Relaxed structures from a DFT study of Re on Ti's site in TiO2 (P42/mnm)

They can include metastable forms and reference structures, such as a clean host or a free molecule. Learned potentials proposed many of the starting structures, and made any amorphous part.

A periodic cell (O128ReTi63, charge +2, atomic moments summing to 1 μB), relaxed in r2SCAN:
192
Lattice="-9.1927 -9.1927 0 9.1927 -9.1927 0 0 -9.1927 11.8124" pbc="T T T"
O -1.4 -15.192 0
Ti 0 -13.794 0.001
O -3.202 -12.394 0
O 1.402 -12.395 0
O -5.999 -10.592 0
O -1.399 -10.592 0
O 3.203 -10.594 -0.001
Re -9.191 -9.191 0
Ti 0 -9.192 0
Ti 4.594 -9.194 0.001
O -7.859 -7.86 0
O -3.202 -7.79 0
O 1.399 -7.793 -0.001
O 5.999 -7.793 -0.001
O -6.01 -6.01 0
O -1.401 -5.99 -0.001
O 3.202 -5.991 0
Ti -4.595 -4.595 -0.001
Ti 4.596 -4.596 -0.001
O 1.401 -3.193 0
O -0.898 -17.488 1.464
Ti -2.337 -16.048 1.479
Ti 2.346 -16.045 1.531
O -3.701 -14.684 1.478
O 0.902 -14.706 1.47
O -5.492 -12.893 1.477
O -0.9 -12.894 1.477
O 3.702 -12.892 1.475
Ti -6.853 -11.522 1.476
Ti -2.296 -11.49 1.472
Ti 2.298 -11.491 1.474
Ti 6.855 -11.529 1.534
O -8.296 -10.089 1.466
O -3.701 -10.093 1.476
O 0.902 -10.093 1.472
O 5.513 -10.093 1.47
O -5.512 -8.292 1.47
O -0.9 -8.291 1.472
O 3.701 -8.293 1.476
Ti -2.295 -6.891 1.475
Ti 2.295 -6.895 1.469
O -3.699 -5.491 1.475
O 0.9 -5.491 1.475
O -0.9 -3.679 1.469
O 1.393 -16.992 2.945
O -3.203 -12.394 2.948
O 1.402 -12.396 2.95
O -1.399 -10.592 2.949
O 7.8 -10.585 2.944
Ti 0.001 -9.192 2.929
O -3.204 -7.79 2.949
O 1.399 -7.792 2.949
O -1.401 -5.988 2.95
O 3.202 -5.99 2.948
Ti 0.004 -18.379 3.037
O -3.19 -16.99 2.953
O -1.395 -15.196 2.952
O 3.198 -15.189 2.961
Ti -4.599 -13.788 2.976
Ti 0.001 -13.789 2.953
Ti 4.599 -13.787 2.95
O -7.797 -12.381 2.952
O 5.998 -12.388 2.961
O -6.003 -10.587 2.953
O 3.204 -10.594 2.95
Ti -4.593 -9.192 2.953
Ti 4.596 -9.193 2.954
Ti 0.003 -4.593 2.952
O 0.898 -19.282 4.444
O -0.899 -17.487 4.445
O 3.69 -17.485 4.43
Ti -2.306 -16.079 4.434
O -3.698 -14.688 4.432
O 0.901 -14.695 4.43
O 5.495 -14.685 4.423
O -5.497 -12.889 4.433
O -0.902 -12.893 4.425
O 3.7 -12.891 4.423
O 8.294 -12.882 4.43
Ti -6.89 -11.497 4.433
Ti -2.305 -11.498 4.409
Ti 2.301 -11.493 4.425
O -3.7 -10.094 4.425
O 0.901 -10.092 4.418
O 5.504 -10.092 4.43
O -0.899 -8.293 4.418
O 3.7 -8.29 4.425
Ti -2.3 -6.892 4.426
Ti 2.304 -6.886 4.407
O 0.902 -5.492 4.425
Ti 2.281 -16.106 4.468
Ti 6.917 -11.471 4.467
O 1.399 -21.582 5.909
O -1.394 -19.781 5.92
O 3.198 -19.784 5.91
O -3.198 -16.985 5.909
O 1.396 -16.99 5.92
O -5.997 -15.189 5.907
O -1.399 -15.187 5.909
O 3.198 -15.189 5.905
Ti -4.598 -13.79 5.921
Ti 0 -13.789 5.906
Ti 4.599 -13.787 5.89
O -3.197 -12.389 5.907
O 1.4 -12.39 5.902
O 5.997 -12.388 5.904
O -1.396 -10.587 5.892
O 3.199 -10.592 5.903
Ti -4.596 -9.192 5.906
Ti 0 -9.193 5.857
Ti 4.597 -9.192 5.906
O -3.197 -7.793 5.902
O 1.395 -7.796 5.892
O -1.398 -5.995 5.903
Ti 0 -4.596 5.906
Ti -0.001 -18.385 5.955
Ti -6.917 -16.106 7.344
Ti -2.281 -11.471 7.345
O -0.902 -22.085 7.387
Ti -2.304 -20.691 7.404
Ti 2.3 -20.684 7.386
O -3.7 -19.287 7.386
O 0.899 -19.285 7.394
O -5.503 -17.485 7.381
O -0.9 -17.485 7.394
O 3.701 -17.483 7.386
Ti -2.3 -16.085 7.386
Ti 2.306 -16.079 7.404
Ti 6.89 -16.081 7.379
O -8.293 -14.695 7.381
O -3.699 -14.686 7.388
O 0.903 -14.684 7.386
O 5.497 -14.688 7.379
O -5.494 -12.891 7.388
O -0.9 -12.882 7.381
O 3.699 -12.889 7.379
Ti 2.307 -11.498 7.378
O -3.69 -10.092 7.382
O 0.899 -10.09 7.367
O -0.897 -8.295 7.368
O -5.996 -15.188 8.85
Ti 4.6 -13.789 8.836
Ti 0 -9.198 8.775
Ti -0.003 -22.984 8.86
O -3.201 -21.587 8.864
O 1.402 -21.589 8.862
O -1.399 -19.785 8.863
O 3.204 -19.787 8.862
Ti -4.596 -18.385 8.857
Ti -0.001 -18.385 8.883
Ti 4.594 -18.385 8.858
O -7.799 -16.992 8.868
O -3.204 -16.983 8.861
O 1.399 -16.985 8.863
O 6.003 -16.99 8.859
O -1.402 -15.181 8.862
O 3.204 -15.183 8.863
O 7.798 -15.196 8.86
Ti -4.595 -13.786 8.861
Ti -0.001 -13.788 8.858
O -3.196 -12.387 8.851
O 1.396 -12.381 8.859
O -1.392 -10.585 8.866
O 3.19 -10.588 8.859
O 0.901 -23.898 10.342
O -0.9 -22.086 10.336
O 3.7 -22.086 10.337
Ti -2.295 -20.682 10.343
Ti 2.296 -20.686 10.337
O -3.701 -19.285 10.335
O 0.901 -19.286 10.34
O 5.513 -19.285 10.341
O -5.512 -17.484 10.342
O -0.902 -17.484 10.34
O 3.701 -17.485 10.335
O 8.296 -17.488 10.346
Ti -2.298 -16.086 10.338
Ti 2.296 -16.087 10.341
Ti 6.854 -16.054 10.336
Ti -6.851 -16.044 10.275
O -3.701 -14.684 10.336
O 0.9 -14.683 10.335
O 5.493 -14.685 10.334
O -0.901 -12.871 10.341
O 3.701 -12.893 10.334
Ti -2.342 -11.529 10.284
Ti 2.336 -11.53 10.332
O 0.898 -10.09 10.347
Ti -4.594 -18.383 11.811
Ti 0.001 -13.784 11.811
O -3.182 -12.374 11.811
O -1.333 -10.525 11.811

A periodic cell (O52ReTi25, charge +3), relaxed in HSE06 with forces of up to 0.25 eV/Å left:
78
Lattice="9.1927 0 -2.9531 0 4.5963 -8.8593 4.5963 9.1927 0" pbc="T T T"
O 8.316 5.472 -10.461
Ti 6.791 6.983 -10.341
O 10.095 8.287 -10.34
O 8.319 10.076 -10.328
Ti 11.437 11.471 -10.282
O 10.091 12.901 -10.345
Ti 4.61 4.6 -8.872
O 1.346 5.939 -8.858
O 6.014 5.999 -8.866
O 10.595 5.992 -8.876
O 3.176 7.77 -8.864
O 7.799 7.777 -8.867
Ti 4.579 9.236 -8.865
O 6.016 10.576 -8.863
O 10.613 10.598 -8.855
O 7.813 12.364 -8.863
O 12.396 12.392 -8.873
Ti 9.213 9.101 -8.846
Ti 9.206 4.594 -8.734
O 5.478 12.91 -7.506
O 5.496 3.705 -7.373
O 3.705 5.484 -7.393
O 8.309 5.481 -7.39
Ti 6.871 6.9 -7.379
Ti 11.491 6.892 -7.374
O 5.485 8.3 -7.386
O 10.095 8.29 -7.378
O 3.708 10.086 -7.387
O 8.319 10.073 -7.386
O 12.907 10.082 -7.372
Ti 7.007 11.413 -7.407
Ti 11.482 11.52 -7.361
Ti 2.362 6.921 -7.349
Ti 4.63 9.223 -5.963
O 3.178 3.19 -5.916
O 7.795 3.185 -5.889
Ti 4.584 4.612 -5.937
O 6.001 6.003 -5.905
O 10.603 6.007 -5.895
O 3.19 7.782 -5.913
O 7.793 7.784 -5.907
Ti 9.219 9.179 -5.877
O 5.997 10.602 -5.922
O 10.614 10.597 -5.896
Ti 9.161 4.57 -5.848
Ti 2.316 2.262 -4.455
Ti 6.786 2.38 -4.406
O 0.888 3.705 -4.439
O 5.473 3.715 -4.426
O 10.085 3.7 -4.424
O 3.697 5.498 -4.434
O 8.308 5.488 -4.426
Ti 6.93 6.889 -4.439
Ti 11.439 6.874 -4.447
O 5.486 8.305 -4.422
O 10.087 8.304 -4.418
O 8.297 10.083 -4.439
O 8.311 0.874 -4.304
Ti 4.599 9.189 -3.077
O 3.181 3.19 -2.958
Ti 4.58 4.696 -2.966
O 12.442 7.842 -2.954
O 1.398 1.394 -2.937
O 5.978 1.425 -2.949
O 7.777 3.212 -2.95
Ti 9.216 4.546 -2.944
O 5.994 6.011 -2.946
O 10.616 6.016 -2.947
O 3.199 7.795 -2.938
O 7.779 7.79 -2.946
Ti 9.181 9.188 -2.938
O 3.701 0.888 -1.467
Ti 2.362 2.328 -1.535
O 5.473 3.712 -1.484
O 3.698 5.5 -1.472
Ti 6.997 6.804 -1.472
O 5.472 8.313 -1.354
Re 0.005 0.009 0.001

A periodic cell (O52ReTi25, charge +2, net moment 1 μB), relaxed in HSE06 with forces of up to 0.11 eV/Å left:
78
Lattice="9.1927 0 -2.9531 0 4.5963 -8.8593 4.5963 9.1927 0" pbc="T T T"
O 8.305 5.483 -10.353
Ti 6.846 6.939 -10.334
O 10.092 8.287 -10.341
O 8.313 10.081 -10.332
Ti 11.44 11.457 -10.263
O 10.095 12.898 -10.341
Ti 4.604 4.607 -8.865
O 1.322 5.915 -8.858
O 6.007 6.001 -8.859
O 10.598 5.999 -8.861
O 3.166 7.76 -8.863
O 7.793 7.782 -8.861
Ti 4.59 9.223 -8.871
O 6.008 10.59 -8.863
O 10.605 10.597 -8.856
O 7.799 12.375 -8.863
O 12.387 12.387 -8.856
Ti 9.205 4.606 -8.778
Ti 9.179 9.133 -8.847
O 0.892 3.706 -7.401
O 5.491 3.704 -7.377
O 3.697 5.489 -7.392
O 8.306 5.484 -7.371
Ti 6.872 6.891 -7.372
O 5.485 8.3 -7.388
O 10.091 8.294 -7.382
O 3.704 10.093 -7.393
O 8.312 10.078 -7.385
O 12.901 10.085 -7.387
Ti 6.957 11.471 -7.404
Ti 11.499 11.513 -7.363
Ti 2.359 6.93 -7.335
O 3.187 3.19 -5.914
O 7.792 3.189 -5.894
Ti 4.592 4.594 -5.918
Ti 9.16 4.564 -5.866
O 6.001 6.002 -5.905
O 10.603 6.003 -5.896
O 3.191 7.785 -5.914
O 7.792 7.786 -5.906
Ti 4.633 9.226 -5.946
Ti 9.207 9.196 -5.894
O 6.002 10.599 -5.917
O 10.606 10.598 -5.898
Ti 2.297 2.273 -4.452
Ti 11.439 6.861 -4.468
Ti 6.837 2.319 -4.408
O 0.892 3.703 -4.425
O 5.481 3.71 -4.427
O 10.09 3.694 -4.418
O 3.702 5.494 -4.429
O 8.308 5.488 -4.424
Ti 2.3 6.894 -4.424
Ti 6.925 6.899 -4.442
O 5.488 8.304 -4.44
O 10.096 8.299 -4.42
O 8.302 10.084 -4.435
O 12.899 10.08 -4.41
O 1.407 1.401 -2.955
O 3.188 3.191 -2.956
Ti 4.614 4.66 -2.965
O 6.001 6.005 -2.951
O 3.195 7.789 -2.952
O 7.786 7.787 -2.953
O 12.468 7.869 -2.954
Ti 4.594 9.183 -3.033
O 5.993 1.413 -2.948
O 7.785 3.198 -2.949
Ti 9.205 4.563 -2.939
O 10.627 6.027 -2.948
Ti 9.188 9.181 -2.946
Ti 2.356 2.337 -1.551
O 3.698 0.89 -1.47
O 5.48 3.707 -1.479
O 3.701 5.5 -1.471
Ti 6.945 6.848 -1.479
O 5.486 8.303 -1.46
Re 0.003 0.002 0

A periodic cell (O52ReTi25, charge +1, net moment 2 μB), relaxed in HSE06 with forces of up to 0.11 eV/Å left:
78
Lattice="9.1927 0 -2.9531 0 4.5963 -8.8593 4.5963 9.1927 0" pbc="T T T"
O 8.311 5.48 -10.361
Ti 6.844 6.941 -10.336
O 10.092 8.295 -10.337
O 8.308 10.081 -10.332
Ti 11.457 11.473 -10.302
O 10.089 12.895 -10.339
Re 0.002 4.596 -8.859
Ti 4.6 4.617 -8.86
O 1.378 5.97 -8.857
O 6.009 5.999 -8.862
O 10.593 6.004 -8.858
O 3.181 7.775 -8.862
O 7.797 7.781 -8.865
Ti 4.593 9.228 -8.856
O 6.003 10.596 -8.862
O 10.604 10.597 -8.862
O 7.791 12.38 -8.861
O 12.381 12.394 -8.86
Ti 9.235 4.581 -8.802
Ti 9.191 9.157 -8.847
O 5.488 3.706 -7.384
O 3.706 5.49 -7.386
O 8.308 5.488 -7.376
Ti 2.335 6.916 -7.362
Ti 6.9 6.886 -7.372
O 5.491 8.3 -7.39
O 10.092 8.299 -7.381
O 3.708 10.086 -7.387
O 8.306 10.076 -7.386
O 12.898 10.09 -7.39
Ti 6.923 11.499 -7.388
Ti 11.492 11.524 -7.387
O 0.918 3.679 -7.341
O 3.203 3.182 -5.901
O 7.784 3.202 -5.912
Ti 4.591 4.579 -5.905
Ti 9.16 4.588 -5.88
O 6.005 6.001 -5.906
O 10.598 6.006 -5.902
O 3.195 7.782 -5.91
O 7.788 7.786 -5.905
Ti 4.634 9.201 -5.931
Ti 9.203 9.21 -5.907
O 6.01 10.586 -5.9
O 10.591 10.606 -5.91
O 12.876 10.109 -4.471
Ti 2.303 2.265 -4.425
Ti 6.871 2.289 -4.424
O 0.896 3.699 -4.422
O 5.487 3.712 -4.426
O 10.086 3.702 -4.425
O 3.701 5.49 -4.431
O 8.302 5.489 -4.421
Ti 2.301 6.895 -4.428
Ti 6.894 6.902 -4.44
Ti 11.458 6.872 -4.45
O 5.486 8.3 -4.436
O 10.088 8.298 -4.426
O 8.305 10.082 -4.427
O 1.413 1.394 -2.951
O 6.002 1.408 -2.951
Ti 4.603 4.631 -2.964
Ti 9.2 4.56 -2.955
O 3.201 7.785 -2.953
O 12.415 7.818 -2.954
Ti 4.561 9.208 -3.01
Ti 9.194 9.17 -2.952
O 3.189 3.191 -2.95
O 7.79 3.192 -2.95
O 5.997 6.007 -2.946
O 10.613 6.013 -2.95
O 7.784 7.789 -2.949
O 3.705 0.893 -1.473
Ti 2.336 2.315 -1.509
O 5.485 3.707 -1.479
O 3.702 5.493 -1.474
Ti 6.949 6.846 -1.476
O 5.482 8.308 -1.451

A periodic cell (O52ReTi25, net moment 3 μB), relaxed in HSE06:
78
Lattice="9.1927 0 -2.9531 0 4.5963 -8.8593 4.5963 9.1927 0" pbc="T T T"
O 8.28 5.51 -10.286
Ti 6.885 6.891 -10.335
O 10.087 8.298 -10.332
O 8.303 10.081 -10.336
Ti 11.466 11.474 -10.33
O 10.085 12.895 -10.332
Re 0.003 4.596 -8.859
Ti 4.613 4.608 -8.857
O 1.415 6.008 -8.859
O 5.993 6.007 -8.851
O 10.602 6.004 -8.858
O 3.195 7.787 -8.86
O 7.786 7.795 -8.852
Ti 4.609 9.208 -8.866
Ti 9.189 9.176 -8.861
O 5.999 10.605 -8.859
O 10.596 10.596 -8.857
O 7.784 12.387 -8.86
O 12.383 12.384 -8.86
Ti 9.192 4.599 -8.826
O 5.49 3.705 -7.387
O 3.704 5.488 -7.38
O 8.302 5.492 -7.374
Ti 2.319 6.895 -7.372
Ti 6.901 6.903 -7.373
O 5.493 8.304 -7.386
O 10.087 8.299 -7.381
O 3.707 10.085 -7.384
O 8.303 10.082 -7.38
O 12.899 10.087 -7.392
Ti 6.908 11.497 -7.379
Ti 11.501 11.501 -7.391
O 0.917 3.683 -7.333
O 3.203 3.186 -5.899
O 7.785 3.197 -5.915
Ti 4.592 4.581 -5.902
Ti 9.191 4.587 -5.889
O 6.004 6.001 -5.905
O 10.597 5.999 -5.908
O 3.197 7.789 -5.904
O 7.789 7.787 -5.906
Ti 4.603 9.201 -5.923
Ti 9.201 9.207 -5.91
O 6.009 10.591 -5.897
O 10.59 10.602 -5.913
O 12.877 10.105 -4.478
Ti 2.293 2.287 -4.421
Ti 6.885 2.291 -4.432
O 0.895 3.701 -4.419
O 5.491 3.706 -4.432
O 10.087 3.704 -4.427
O 3.707 5.489 -4.431
O 8.301 5.484 -4.426
Ti 2.3 6.894 -4.429
Ti 6.892 6.885 -4.438
Ti 11.474 6.893 -4.44
O 5.492 8.296 -4.438
O 10.089 8.3 -4.431
O 8.304 10.084 -4.425
O 1.411 1.404 -2.952
O 6.009 1.401 -2.951
O 3.198 3.192 -2.955
O 7.794 3.184 -2.953
Ti 4.605 4.612 -2.951
O 6.008 5.993 -2.96
O 10.599 6.002 -2.951
O 3.192 7.785 -2.953
O 7.8 7.781 -2.96
O 12.379 7.78 -2.953
Ti 4.602 9.19 -2.985
Ti 9.181 9.18 -2.955
Ti 9.185 4.58 -2.945
O 3.709 0.894 -1.479
Ti 2.328 2.314 -1.481
O 5.49 3.708 -1.476
O 3.707 5.49 -1.48
Ti 6.909 6.897 -1.476
O 5.513 8.279 -1.526

A periodic cell (O52ReTi25, charge -1, net moment 2 μB), relaxed in HSE06 with forces of up to 0.21 eV/Å left:
78
Lattice="9.1927 0 -2.9531 0 4.5963 -8.8593 4.5963 9.1927 0" pbc="T T T"
Re 9.191 4.6 -11.808
O 8.223 5.565 -10.299
Ti 6.85 6.926 -10.344
O 10.092 8.287 -10.337
O 8.323 10.068 -10.338
Ti 11.467 11.459 -10.334
O 10.091 12.901 -10.336
Ti 9.194 4.6 -9.008
Ti 4.624 4.597 -8.856
O 1.416 6.006 -8.853
O 10.601 5.999 -8.871
O 3.197 7.788 -8.857
O 7.777 7.807 -8.853
Ti 9.202 9.157 -8.882
O 6.024 10.577 -8.853
O 10.597 10.594 -8.862
O 7.815 12.361 -8.855
O 12.386 12.388 -8.881
O 5.981 6.02 -8.85
Ti 4.622 9.212 -8.799
O 5.493 3.713 -7.386
O 3.7 5.483 -7.381
O 8.295 5.502 -7.386
Ti 2.316 6.907 -7.377
Ti 6.92 6.881 -7.376
O 5.489 8.304 -7.375
O 10.096 8.289 -7.382
O 3.708 10.091 -7.379
O 8.318 10.065 -7.379
O 12.899 10.098 -7.385
Ti 6.951 11.467 -7.373
Ti 11.543 11.478 -7.397
O 5.569 12.818 -7.348
Ti 9.178 4.6 -5.982
O 3.213 3.176 -5.888
O 7.775 3.211 -5.928
Ti 4.593 4.585 -5.91
O 6.001 6.001 -5.905
O 10.596 5.998 -5.914
O 3.198 7.79 -5.897
O 7.792 7.787 -5.905
Ti 9.205 9.204 -5.902
O 6.019 10.576 -5.884
O 10.582 10.612 -5.923
Ti 4.618 9.188 -5.832
O 8.228 0.967 -4.465
Ti 2.253 2.31 -4.417
Ti 6.846 2.319 -4.437
O 0.896 3.69 -4.427
O 5.476 3.722 -4.432
O 10.086 3.697 -4.432
O 3.697 5.499 -4.429
O 8.304 5.485 -4.436
Ti 2.301 6.894 -4.429
Ti 6.876 6.907 -4.437
Ti 11.478 6.881 -4.436
O 5.498 8.287 -4.424
O 10.093 8.304 -4.43
O 8.301 10.075 -4.425
O 5.977 1.427 -2.957
O 7.769 3.212 -2.959
Ti 9.17 4.576 -3.013
O 6.015 5.981 -2.958
O 10.597 6 -2.955
O 7.811 7.769 -2.961
O 12.378 7.781 -2.957
Ti 9.168 9.191 -2.957
O 1.408 1.399 -2.93
O 3.196 3.194 -2.949
Ti 4.591 4.631 -2.931
O 3.194 7.79 -2.941
Ti 4.598 9.19 -2.808
O 3.702 0.887 -1.475
Ti 2.324 2.328 -1.477
O 5.47 3.721 -1.474
O 3.702 5.502 -1.475
Ti 6.941 6.86 -1.469
O 5.568 8.226 -1.51

A periodic cell (O52ReTi25, charge -3), relaxed in HSE06 with forces of up to 0.21 eV/Å left:
78
Lattice="9.1927 0 -2.9531 0 4.5963 -8.8593 4.5963 9.1927 0" pbc="T T T"
Re 9.201 4.622 -11.723
Ti 11.456 11.479 -10.388
O 8.197 5.6 -10.309
Ti 6.842 6.941 -10.34
O 10.084 8.28 -10.315
O 8.296 10.07 -10.313
O 10.105 12.918 -10.329
Ti 9.222 4.636 -9.001
Ti 4.632 4.617 -8.859
O 10.604 5.998 -8.876
Ti 9.211 9.199 -8.891
O 5.986 10.558 -8.923
O 7.852 12.417 -8.93
O 1.425 6.023 -8.847
O 5.983 6.036 -8.837
O 3.193 7.798 -8.845
O 7.778 7.818 -8.836
Ti 4.628 9.23 -8.821
O 10.589 10.587 -8.825
O 12.378 12.382 -8.841
O 5.497 3.712 -7.371
O 3.714 5.482 -7.371
O 8.269 5.505 -7.353
Ti 6.972 6.874 -7.361
Ti 2.304 6.969 -7.354
O 5.49 8.319 -7.366
O 10.096 8.283 -7.369
O 3.718 10.087 -7.361
O 8.338 10.057 -7.368
O 12.9 10.104 -7.371
Ti 6.944 11.468 -7.365
Ti 11.581 11.49 -7.427
O 5.587 12.81 -7.358
Ti 11.496 6.896 -7.327
Ti 9.219 4.58 -5.985
O 10.563 5.965 -5.978
O 7.774 3.197 -5.906
Ti 4.577 4.579 -5.943
O 6.006 6.021 -5.886
O 3.201 7.792 -5.908
O 7.794 7.799 -5.894
Ti 4.639 9.189 -5.881
Ti 9.214 9.209 -5.927
O 10.579 10.596 -5.884
O 3.26 3.211 -5.797
O 6 10.54 -5.812
Ti 2.265 2.31 -4.448
Ti 6.839 2.318 -4.442
O 0.901 3.666 -4.398
O 5.509 3.724 -4.411
O 10.076 3.713 -4.423
O 3.712 5.505 -4.412
O 8.302 5.5 -4.421
Ti 6.845 6.887 -4.406
Ti 11.494 6.882 -4.419
O 5.498 8.295 -4.411
O 10.089 8.307 -4.408
O 8.306 10.072 -4.413
O 12.866 10.12 -4.448
O 5.979 1.427 -2.953
Ti 9.16 4.597 -3.036
O 6.005 5.997 -2.964
O 3.221 7.829 -3.016
O 7.81 7.789 -2.951
Ti 9.174 9.169 -2.99
O 1.423 1.404 -2.912
O 3.209 3.206 -2.924
O 7.77 3.212 -2.949
Ti 4.575 4.626 -2.948
O 10.553 5.958 -2.863
Ti 4.585 9.189 -2.872
O 12.407 7.805 -2.844
O 3.715 0.917 -1.463
Ti 2.35 2.287 -1.482
O 5.468 3.714 -1.47
O 3.702 5.493 -1.471
O 5.513 8.276 -1.495
Ti 6.938 6.904 -1.407

A periodic cell (O52ReTi25, charge +3), relaxed in DD-RSH-CAM with forces of up to 0.13 eV/Å left:
78
Lattice="9.1927 0 -2.9531 0 4.5963 -8.8593 4.5963 9.1927 0" pbc="T T T"
O 8.317 5.469 -10.465
Ti 6.781 6.995 -10.341
O 10.089 8.288 -10.342
O 8.326 10.069 -10.33
Ti 11.44 11.473 -10.281
O 10.091 12.905 -10.344
Re 0.007 4.604 -8.859
Ti 4.611 4.6 -8.871
O 1.346 5.938 -8.858
O 6.015 6.004 -8.868
O 10.593 5.991 -8.872
O 3.168 7.764 -8.864
O 7.797 7.773 -8.868
Ti 4.579 9.235 -8.86
O 6.023 10.577 -8.862
O 10.617 10.602 -8.855
O 7.812 12.355 -8.863
O 12.395 12.394 -8.869
Ti 9.213 9.1 -8.848
Ti 9.205 4.593 -8.733
O 5.475 12.91 -7.51
O 5.493 3.709 -7.374
O 3.705 5.482 -7.394
O 8.312 5.476 -7.389
Ti 6.871 6.901 -7.379
O 5.484 8.301 -7.386
O 10.092 8.293 -7.378
O 3.712 10.087 -7.388
O 8.325 10.065 -7.385
O 12.912 10.079 -7.373
Ti 7.016 11.401 -7.405
Ti 11.479 11.518 -7.362
Ti 2.358 6.919 -7.345
Ti 4.63 9.223 -5.965
O 3.176 3.185 -5.918
O 7.791 3.185 -5.889
Ti 4.582 4.614 -5.939
O 6.004 6.007 -5.906
O 10.607 6.01 -5.895
O 3.187 7.778 -5.914
O 7.789 7.78 -5.906
Ti 9.219 9.177 -5.875
O 6.003 10.602 -5.922
O 10.616 10.602 -5.895
Ti 9.162 4.569 -5.847
Ti 2.319 2.264 -4.454
Ti 11.443 6.876 -4.451
Ti 6.776 2.392 -4.408
O 0.882 3.708 -4.438
O 5.467 3.724 -4.427
O 10.081 3.7 -4.423
O 3.701 5.496 -4.433
O 8.309 5.487 -4.426
Ti 2.298 6.892 -4.422
Ti 6.929 6.888 -4.438
O 5.483 8.31 -4.423
O 10.087 8.307 -4.417
O 8.299 10.08 -4.437
O 8.314 0.873 -4.3
Ti 4.598 9.189 -3.078
O 3.177 3.186 -2.957
O 7.77 3.21 -2.95
Ti 4.581 4.697 -2.964
O 12.441 7.843 -2.953
O 1.399 1.393 -2.941
O 5.98 1.434 -2.949
Ti 9.216 4.55 -2.949
O 5.997 6.014 -2.944
O 10.623 6.023 -2.947
O 3.2 7.795 -2.941
O 7.778 7.784 -2.944
Ti 9.18 9.188 -2.939
O 3.701 0.884 -1.467
Ti 2.359 2.325 -1.538
O 5.467 3.719 -1.481
O 3.703 5.499 -1.47
Ti 7.007 6.793 -1.472
O 5.471 8.315 -1.351

A periodic cell (O52ReTi25, charge +2, net moment 1 μB), relaxed in DD-RSH-CAM with forces of up to 0.11 eV/Å left:
78
Lattice="9.1927 0 -2.9531 0 4.5963 -8.8593 4.5963 9.1927 0" pbc="T T T"
O 8.309 5.478 -10.353
Ti 6.842 6.939 -10.336
O 10.085 8.291 -10.343
O 8.314 10.078 -10.335
Ti 11.438 11.456 -10.263
O 10.093 12.903 -10.341
Re 0.003 4.598 -8.859
Ti 4.607 4.61 -8.864
O 1.315 5.906 -8.856
O 6.008 6.005 -8.859
O 10.603 6.003 -8.859
O 3.161 7.756 -8.862
O 7.789 7.78 -8.862
Ti 4.592 9.223 -8.867
O 6.011 10.594 -8.863
O 10.608 10.602 -8.862
O 7.794 12.372 -8.863
O 12.382 12.382 -8.856
Ti 9.206 4.606 -8.781
Ti 9.173 9.125 -8.847
O 0.887 3.709 -7.401
O 5.487 3.708 -7.377
O 3.699 5.484 -7.39
O 8.308 5.482 -7.373
Ti 6.871 6.89 -7.37
O 5.483 8.303 -7.385
O 10.086 8.299 -7.384
O 3.71 10.091 -7.391
O 8.312 10.076 -7.386
O 12.904 10.082 -7.387
Ti 6.96 11.469 -7.406
Ti 11.497 11.513 -7.366
Ti 2.359 6.932 -7.335
O 3.185 3.185 -5.913
O 7.787 3.186 -5.897
Ti 4.589 4.591 -5.918
Ti 9.155 4.559 -5.871
O 6.005 6.005 -5.906
O 10.607 6.008 -5.893
O 3.187 7.78 -5.917
O 7.788 7.783 -5.905
Ti 4.638 9.23 -5.941
Ti 9.21 9.199 -5.894
O 6.006 10.601 -5.914
O 10.608 10.603 -5.899
Ti 11.438 6.86 -4.469
Ti 2.298 2.273 -4.448
Ti 6.835 2.32 -4.406
O 0.89 3.706 -4.425
O 5.481 3.712 -4.426
O 10.084 3.696 -4.42
O 3.707 5.489 -4.427
O 8.31 5.485 -4.427
Ti 2.3 6.893 -4.425
Ti 6.926 6.899 -4.444
O 5.486 8.306 -4.438
O 10.094 8.305 -4.421
O 8.306 10.081 -4.434
O 12.904 10.077 -4.411
O 1.41 1.405 -2.955
O 3.186 3.186 -2.95
Ti 4.621 4.667 -2.965
O 3.19 7.784 -2.954
O 7.786 7.783 -2.953
O 12.475 7.877 -2.956
Ti 4.593 9.183 -3.03
O 5.998 1.416 -2.948
O 7.782 3.193 -2.949
Ti 9.202 4.563 -2.944
O 6.005 6.008 -2.95
O 10.632 6.031 -2.949
Ti 9.185 9.178 -2.947
Ti 2.358 2.337 -1.55
O 3.7 0.885 -1.47
O 5.479 3.709 -1.476
O 3.708 5.497 -1.469
Ti 6.949 6.848 -1.477
O 5.482 8.308 -1.46
